Computed values

compound & symmetry & case & expt. & functional & remark & result \\
\hline
W₃V & Fm3̄m & - & - & r2SCAN & - & volume 15.2 Å³ per atom \\
GaPtNi₂ & P4/mmm & without spin polarization & - & r2SCAN & - & formation energy -0.37 eV per atom \\
B2 MgAu & Pm-3m & - & volume = 17.48 Å³/atom (diffraction) & r2SCAN & - & volume 17.5 Å³ per atom \\
Ga₂Ti₆C & Fm3̄m & without spin polarization & - & r2SCAN & - & density 5.35 g/cm³; cohesive energy 5.09 eV/atom; states at Fermi level 2.087 per eV per atom \\
Sn₄Sm₃Pr₂ & P2₁/c & (100) surface plane & - & r2SCAN & - & work function 4.42 eV \\
Sr3CaO4 & Pm-3m & (100) surface & - & r2SCAN & - & surface energy 0.62 J/m² \\
Si3As4 & P-43m & light: lamp, lifetime: 1, gap: HSE06, bands: semilocal, shift: 0.21 & - & a photovoltaic cell's simulation (drift-diffusion from r2SCAN+rVV10 and HSE06, with an input set by hand) & with an input set by hand & cell efficiency under the lamp 3.7 %; open-circuit voltage under the lamp 0.20 V; short-circuit current per watt under the lamp 372 mA/W; fill factor under the lamp 50 % \\
TiSc₃O₆ & R3̄ & - & - & the RPA on a reaction (on r2SCAN's orbitals, with some energies from r2SCAN) & from its rivals & mean voltage with Li down to 0.05 V by the RPA 0.87 V \\
La2AlTe & Cmcm & - & - & r2SCAN+rVV10 & - & bulk modulus 55 GPa \\
InSe3 & P1 & - & - & r2SCAN+rVV10 & - & density 5.05 g/cm³; energy above competing phases 63 meV/atom; cohesive energy 3.05 eV/atom \\
Ti₃Sb & I4/mcm & - & - & r2SCAN & - & density 6.05 g/cm³; energy above competing phases 78 meV/atom; cohesive energy 4.52 eV/atom; states at Fermi level 0.72 per eV per atom \\
Hf₅Ge₃ & P6₃/mcm & - & - & r2SCAN & - & magnetic moment 0.00 μB per atom \\
Ba2Ta2O7 & Cmcm & - & - & HSE06 & - & calculated least direct gap 4.42 eV; calculated band gap with spin-orbit coupling 4.35 eV \\
CaGdO2 & I41/amd & - & - & r2SCAN & - & largest atomic moment 6.95 μB; magnetisation 0.00 T; size of the spin polarisation at Fermi level 0.00 %; lead of parallel spins over the best other order -27 meV per magnetic atom \\
CoMn₃P₄ & Pm & - & - & r2SCAN & - & largest atomic moment 2.36 μB; magnetisation 0.00 T; size of the spin polarisation at Fermi level 0.00 %; lead of parallel spins over the best other order -29 meV per magnetic atom \\
Ru₂CaGeN & Cmcm & - & - & the RPA on formation and cohesion (on r2SCAN's orbitals) & - & cohesive energy by the RPA 5.07 eV per atom; formation energy by the RPA -0.40 eV per atom \\